Computed values

When Cs₂AlH₅ in P4/mmm is calculated with B3LYP, the formation energy is -0.33 eV/atom.
When BaSi2 in I41/amd is calculated with r2SCAN+rVV10, the formation energy is -0.42 eV/atom. Experimentally, BaSi2 (Pnma) has a formation enthalpy of -140 kJ/mol (powder, Knudsen effusion vapour pressures).
We ran r2SCAN+D4 on LiAl(CN₂)₂ in Pbcn and found that its formation energy is -0.69 eV/atom.
We ran GGA-PBEsol on MgZrN₂ in R3̄m and found that its formation energy is -1.49 eV/atom.
When Se2Br2 in Aea2 is calculated with r2SCAN+rVV10, the formation energy is -0.07 eV/atom.
When Li₃Sc(BO₃)₂ in P312 is calculated with r²SCAN, the formation energy is -2.75 eV/atom.
When TlSbO₃ in Fd3̄m is calculated with r2SCAN+rVV10, the formation energy is -1.38 eV/atom.
We ran r2SCAN+rVV10 on CaCuZnSi2 in I-4m2 and found that its formation energy is -0.42 eV/atom.
When KBaP in Pnma is calculated with r2SCAN+rVV10, the formation energy is -0.89 eV/atom.
When KAlSi₂O₆ in P2₁ is calculated with GGA-PBEsol, the formation energy is -2.81 eV/atom. In experiments on KAlSi2O6 (leucite, I41/a), the formation enthalpy is -3034.2 kJ/mol (298 K).
When Ra₂LaI₂Br₅ in P2₁/m is calculated with r2SCAN+rVV10, the formation energy is -2.27 eV/atom.
We ran r²SCAN on rock-salt TiC in Fm-3m and found that its formation energy is -0.98 eV/atom. Measurements on TiC (Fm-3m) find a formation enthalpy of -183.4 kJ/mol (298 K).
We ran r²SCAN on LiRuSn₄ in I4/mcm and found that its formation energy is -0.23 eV/atom.
When potassium auride (KAu) in Fm3̄m is calculated with HSE, the formation energy is -0.18 eV/atom.
When K₂NbSbO₆ in R3̄m is calculated with r²SCAN, the formation energy is -2.26 eV/atom.
We ran r²SCAN on NaZn₃ScS₅ in R3m and found that its formation energy is -1.36 eV/atom.